r²SCAN predicts that ZrWAlC (P-6m2) has a unit cell dimension a of 3.146 Å, a cell parameter along the c axis of 13.97 Å, a theoretical density of 8.708 g cm⁻³ and an avg. NN distance r<sub>NN</sub> of 2.359 Å.
r²SCAN gives TiV<sub>3</sub>O<sub>8</sub> (P2/m) (at 10 GPa) a total magnetic moment per atom of 0.2 Bohr magnetons per atom.
SevenNet-l3i5+D3(BJ) (machine-learned potential) gives ordered SnS<sub>0.75</sub>Se<sub>1.25</sub> (Cm) (+2% (100) biaxial strain) a V/N of 25 A^3/atom.
rSCAN gives CaPd2As2 (I4/mmm) (-4.5% biaxial strain in the (001) plane) (remark: doubtful) a ΔE vs. the undeformed cell of 30.79 meV per atom.
GGA-PBEsol gives K<sub>2</sub>P<sub>4</sub>S<sub>7</sub> (C2/c) a formation energy per atom of -0.5 eV per atom.
MACE-MPA-0 (machine-learned potential) predicts that ordered Hf<sub>0.5</sub>Zr<sub>0.5</sub>Ge (Pmmn) (remark: doubtful) has a Voigt–Reuss–Hill shear modulus of 47.56 GPa, a VRH-averaged elastic modulus E of 127.5 GPa, a highest phonon frequency at q = 0 for the cell used in the calculation of 217.7 1/cm, a Hill-averaged Poisson ratio of 0.341, a longitudinal sound velocity v<sub>l</sub> (polycrystalline) of 4.660 km s⁻¹ and a transverse acoustic velocity v<sub>T</sub> in polycrystalline form of 2.290 km s⁻¹.
WC gives rutile HfO2 (P42/mnm) (-3% uniaxial strain along [100]) a V/N of 12 A^3/atom. In the lab, unstrained HfO2 (P21/c) shows a volume of 11.53 Å³/atom (diffraction).
AM05 gives GeC<sub>3</sub>O<sub>8</sub> (C2) a calculated smallest direct gap of 3.876 eV.
PET-OMAD-S (machine-learned potential) gives In<sub>2</sub>B<sub>2</sub>PSbAs<sub>2</sub> (C2) a Debye temperature from elastic constants of 348.7 K.
GGA-PBEsol gives FeTeS (Pmn2<sub>1</sub>) a calculated bandgap energy of 0.3 eV.
GGA-PBEsol gives Sr<sub>2</sub>HfSnO<sub>6</sub> (P4/m) a V/N of 13 A^3/atom.
GGA-PBEsol predicts that BaMg<sub>2</sub>Sb<sub>2</sub> (Cmc2<sub>1</sub>) has a V/N of 30 A^3/atom. Experimentally, BaMg2Sb2 (P-3m1) has a volume of 31.92 Å³/atom (diffraction).